DFT results

With DFT (PBEsol), we obtain for InAuPdSn (P3m1) a mean atomic volume of 20.8 Å³/atom.
With DFT-LDA, we obtain for Co2Ni2Cu (R3m) (under biaxial strain of -0.75% in the (0001) plane) a mean atomic volume of 10.1 Å³/atom.
With PET-MAD-S 1.6+D3(BJ) (machine-learned potential), we obtain for ordered GaTe0.5Se0.5 (P63mc) (under biaxial strain of +1.5% in the (0001) plane) a mean atomic volume of 27.8 Å³/atom.
Calculations on Hf4Pt3NiGe4 (R3m) with r2SCAN meta-GGA yield a mean atomic volume of 18.5 Å³/atom.
With Stillinger-Weber (force field), we obtain for Cd6S3SeTe2 (P3m1) (under biaxial strain of +3% in the (11-20) plane) a mean atomic volume of 29.2 Å³/atom.
Calculations on CdPbPF (P-6m2) with PET-MAD-S 1.6 (machine-learned potential) yield a mean atomic volume of 27.6 Å³/atom.
With PBE+D3(BJ), we obtain for YSb3Te6 (R3m) a mean atomic volume of 31.8 Å³/atom.
With PET-MAD-S 1.6 (machine-learned potential), we obtain for HgSiN2 (P3m1) (at 5 GPa) a mean atomic volume of 11.9 Å³/atom.
With WC, we obtain for ordered Sn0.375Si0.125Ge0.5 (P-43m) a mean atomic volume of 26.4 Å³/atom.
With PET-OMAD-S (machine-learned potential), we obtain for Ga2Al2NP3 (Pm) a mean atomic volume of 17.8 Å³/atom.
Calculations on Ta2VC3 (I4/mmm) (under biaxial strain of +1.5% in the (001) plane) with DFT (PBEsol) yield a mean atomic volume of 10.6 Å³/atom.
Calculations on Cu5NiSn2 (Pmm2) with DFT (PBE) yield a mean atomic volume of 14.3 Å³/atom.
With SevenNet-0 (machine-learned potential), we obtain for Ba2LuNbO6 (P4/mmm) (at a pressure of 6 GPa) a mean atomic volume of 14.6 Å³/atom.
Calculations on GeSSe (P3m1) with rev-vdW-DF2 yield a mean atomic volume of 21.7 Å³/atom.
With r2SCAN meta-GGA, we obtain for PbBiFeTiO6 (Imm2) (+2% biaxial strain in the (001) plane) a mean atomic volume of 13.3 Å³/atom.
Calculations on In5AlSb6 (Cm) with DFT (PBE) yield a mean atomic volume of 35.3 Å³/atom.
With rVV10, we obtain for CdSnSe2 (P-6m2) a mean atomic volume of 34.6 Å³/atom.
With GFN1-xTB (tight binding), we obtain for CSi5 (P3m1) a mean atomic volume of 18.3 Å³/atom.
With rSCAN, we obtain for half-Heusler TiNiSb a mean atomic volume of 17.2 Å³/atom. As measured, it has a volume of 16.87 Å³/atom (diffraction).
Calculations on Tl5Sb4Bi (Cm) with DFT (PBEsol) yield a mean atomic volume of 37.5 Å³/atom.
With DFT (PBEsol), we obtain for CdSnSSe (Amm2) (at a pressure of 6 GPa) a mean atomic volume of 20.8 Å³/atom.
With DFT (PBE), we obtain for Ba3ZrNb2O9 (P-3m1) a mean atomic volume of 14.3 Å³/atom.
Calculations on NiSb3 (Im-3) (under biaxial strain of -1% in the (110) plane) with DFT (PBE) yield a mean atomic volume of 24.5 Å³/atom.
With PBE+D4, we obtain for ordered InP0.8As0.2 (Imm2) a mean atomic volume of 26.4 Å³/atom.
Calculations on Ti10CuSn6 (P-31m) with PET-OMAD-S (machine-learned potential) yield a mean atomic volume of 17.9 Å³/atom.
With SevenNet-0 (machine-learned potential), we obtain for ReMoO6 (P4mm) a mean atomic volume of 14.2 Å³/atom.
Calculations on Zr2CN (P4/mmm) (at a pressure of 8 GPa) with SevenNet-0 (machine-learned potential) yield a mean atomic volume of 12.4 Å³/atom.
Calculations on SnPtS4 (P2/m) with PBE+D3(BJ) yield a mean atomic volume of 20.1 Å³/atom.
With DFT (PBEsol), we obtain for WMo2CrN4 (P3m1) a mean atomic volume of 9.4 Å³/atom.
With DFT-LDA, we obtain for ruthenium diselenide (Pnnm) a mean atomic volume of 17.6 Å³/atom. Measurements on RuSe2 (Pa-3) find a volume of 17.41 Å³/atom (diffraction).
With DFT (PBEsol), we obtain for ordered CdS0.5Se0.5 (R-3m) a mean atomic volume of 21.1 Å³/atom.
Calculations on La2AuGe3Si3 (Amm2) (at a pressure of 2 GPa) with PET-MAD-S 1.6 (machine-learned potential) yield a mean atomic volume of 21.3 Å³/atom.